| Crystal | Space group | Case | Method | Remark | Calculated band gap [eV] | experimental value |
|---|---|---|---|---|---|---|
| α-P4S3 | - | - | r2SCAN+D3 | - | 2.70 | - |
| rutile TiO2 | P42/mnm | - | HSEsol | - | 3.43 | band gap = 3.05 eV (rutile, crystalline) |
| Na2CdGe2Se6 | Cc | - | BEEF-vdW | - | 1.36 | - |
| chalcopyrite CuGaSe2 | - | - | PBE0 | - | 1.98 | band gap = 1.68 eV (bulk) |
| Cs2AgBiBr6 double perovskite | - | on the r2SCAN+rVV10 structure | an optimally tuned hybrid with spin-orbit coupling | - | 2.62 | band gap = 2.19 eV (double perovskite) |
| zinc-blende BeSe | F-43m | on the r2SCAN structure | G0W0 from HSE06 | - | 4.42 | band gap = 4.2 eV |
| benitoite-type BaTiSi3O9 | - | - | vdW-DF3-opt2 | - | 3.24 | - |
| scheelite-type BaWO4 | I41/a | on the r2SCAN structure | r2SCAN's gap plus its shift to 300 K, by r2SCAN's harmonic phonons, and in part a learned potential's expansion of a structure that it relaxed and DFT didn't | - | 4.30 | - |
| Ga4SnSe7 | Pc | on the r2SCAN+rVV10 structure | mBJ | - | 2.47 | band gap = 2.55 eV |
| Nd2Zr2O7 | Fd-3m | - | HSEsol | 4f levels left out | 5.09 | - |
| rock-salt SrSe | - | on the r2SCAN+rVV10 structure | PBE0 | - | 3.74 | band gap = 3.81 eV (NaCl type, single crystal, 2 K, indirect, X conduction band to Gamma valence band) |
| Cs3As | P63cm | - | r²SCAN | - | 0.32 | - |
| Cs2In2(Te4O10)(TeO3)2 | P-1 | - | PBE+D3 | - | 3.03 | - |
| cubic BaSnO3 | Pm-3m | - | optB86b-vdW | - | 0.73 | band gap = 3.0 eV (cubic perovskite, indirect, approximate) |
| cotunnite-type SrH2 | - | - | HSEsol | - | 3.94 | - |
| CaFeSi2O6 | C2/c | - | revPBE+D3 | - | 0.33 | - |
| rock-salt CaSe | Fm-3m | - | r2SCAN+D3 | - | 2.47 | band gap = 3.85 eV (NaCl type, single crystal, 2 K, indirect, X conduction band to Γ valence band) |
| wüstite (FeO) | - | on the r2SCAN+U structure | G0W0 from HSE06 with spin-orbit coupling | - | 2.40 | - |
| CsCl-type CsBr | - | on the r2SCAN+rVV10 structure | B3LYP | - | 6.15 | band gap = 7.3 eV |
| KInS2 | C2/c | on the r2SCAN+rVV10 structure | r2SCAN0 | - | 4.22 | - |
| rock-salt RbCl | Fm-3m | on the r2SCAN+rVV10 structure | DD-RSH-CAM with spin-orbit coupling | - | 8.94 | band gap = 8.3 eV |
| AgBiP2Se6 | R-3 | - | optB86b-vdW | - | 1.11 | band gap = 1.44 eV (single crystal, optical transmission) |
| rynersonite (CaTa2O6) | - | - | HSE06 | - | 5.11 | CaTa2O6 (phase not stated): band gap = 4.0 eV |
| α-CsCl | Pm-3m | - | MS2 | - | 5.86 | band gap = 8.3 eV |
| CsSc(SeO3)2 | Pnma | on the r2SCAN structure | G0W0 from r2SCAN, plus r2SCAN's shift by spin-orbit coupling | - | 7.19 | optical gap = 5.2 eV (298 K, UV-vis diffuse reflectance) |
| ThOTe | P4/nmm | on the r2SCAN structure | PBE0 | it relaxed far from the starting structure | 2.07 | optical gap = 1.45 eV (at an unstated temperature, by optical absorption, on a single crystal) |
| beta-MgMoO4 | C2/m | - | B3LYP | - | 5.60 | optical gap = 4.97 eV (the energy at which the edge's Urbach tails converge, from 100 to 500 K, by optical absorption, on a single crystal) |
| LiSrBO3 | P21/c | on the r2SCAN structure | CAM-B3LYP | - | 9.46 | LiSrBO3 (P21/c): optical gap = 5.81 eV (powder, sol-gel phosphor host, Gd-doped samples studied, diffuse reflectance) |
| columbite MgNb2O6 | - | - | HSEsol | - | 5.30 | optical gap = 4.2 eV (single crystal, 15 K, optical absorption edge) |
| Ag5IO6 | R-3c | - | revPBE+D3 | - | 0.10 | band gap = 1.4 eV (optical) |
| Cu2ZnGeSe4 | I-4 | on the r2SCAN structure | CAM-B3LYP | - | 3.49 | band gap = 1.38 eV (powder, diffuse reflectance) |
| kagome-staircase Ni3V2O8 | - | - | HSE06+D3 | D3 may have made this false | 3.99 | band gap = 2.35 eV (Kagome staircase, commensurate antiferromagnetic state, single crystal, 1.6 K, optical absorption) |